DFT results

1. SiOF2 (P212121): r²SCAN+rVV10 atomic volume 12.6 Å³ per atom
2. potassium strontium nickel phosphide (KSrNi2P2) (P-3m1): r2SCAN atomic volume 20.7 Å³ per atom
3. YbB2 (P6/mmm): r2SCAN atomic volume 11.6 Å³ per atom; vs expt.: volume = 11.38 Å³/atom (diffraction)
4. lithium barium platinum phosphide (Li2BaPt3P3) (P-6m2): PBEsol atomic volume 16.9 Å³ per atom
5. ordered KTa0.5Nb0.5O3 (R3m): r2SCAN atomic volume 12.8 Å³ per atom
6. Mg2AuGa3 (R-3m): r2SCAN atomic volume 18.1 Å³ per atom
7. calcium magnesium nitride (Ca2MgN2) (I4/mmm): r2SCAN atomic volume 16.9 Å³ per atom
8. Ni1 Po2 (P-3m1): r2SCAN atomic volume 25.9 Å³ per atom
9. perovskite TmRhO3: r2SCAN atomic volume 11.0 Å³ per atom
10. Ga2 Ge1 Sb2 Te5 (P-3m1): r²SCAN+rVV10 atomic volume 31.1 Å³ per atom
11. sodium thorium titanium oxide (Na2ThTi3O9) (P21/c): r2SCAN atomic volume 11.3 Å³ per atom
12. barium platinum germanide (BaPt2Ge2) (I4/mmm): r2SCAN atomic volume 22.6 Å³ per atom
13. LiSiON (P3m1): r2SCAN atomic volume 9.5 Å³ per atom
14. cesium bismuth niobium oxide (Cs2BiNb5O15) (P4bm): HSE06 atomic volume 14.4 Å³ per atom
15. Hg3In2Se5I2 (P1): r²SCAN+rVV10 atomic volume 31.2 Å³ per atom
16. lutetium mercury nitride (Lu5Hg2N5) (I4/mmm): r²SCAN+rVV10 atomic volume 15.9 Å³ per atom
17. lutetium gold germanide (LuAuGe) (P63mc): r2SCAN atomic volume 19.9 Å³ per atom; vs expt.: volume = 19.68 Å³/atom (diffraction)
18. KMn2PSe (I4mm): r²SCAN+rVV10 atomic volume 22.6 Å³ per atom
19. hafnium beryllium arsenide (HfBeAs) (P4/nmm): r2SCAN atomic volume 15.3 Å³ per atom
20. Ge1 H1 Th1 (Cmcm): r2SCAN atomic volume 17.3 Å³ per atom
21. Ag1 Cl1 I2 (Cm): r²SCAN+rVV10 atomic volume 32.2 Å³ per atom
22. Cl1 Se1 Tl3 (P3m1): r²SCAN+rVV10 atomic volume 32.3 Å³ per atom
23. rubidium yttrium copper sulfide (RbY2CuS4) (Cmcm): HSE06 atomic volume 23.5 Å³ per atom
24. tetragonal mercuric oxide: rev-vdW-DF2 atomic volume 14.6 Å³ per atom; vs expt.: HgO (Imm2): volume = 16.13 Å³/atom (diffraction)
25. lithium titanium oxide (LiTi3O4) (Pm-3m): r2SCAN atomic volume 9.3 Å³ per atom
26. Hg2Br (C2/m): r²SCAN+D4 atomic volume 32.8 Å³ per atom
27. K2Ti6O13 (C2/m): HSE06 atomic volume 15.1 Å³ per atom
28. thallium mercury bromide (Tl3HgBr5) (P4/mmm): r²SCAN+rVV10 atomic volume 30.6 Å³ per atom
29. PtSbSe (P212121): r2SCAN atomic volume 22.5 Å³ per atom
30. thallium niobium chloride (TlNbCl6) (R-3): r²SCAN+rVV10 atomic volume 25.9 Å³ per atom
31. Cu6 P2 S1 (Immm): r2SCAN atomic volume 13.8 Å³ per atom
32. Ag1 Sb2 Te4 Tl1 (R-3m): r2SCAN atomic volume 31.2 Å³ per atom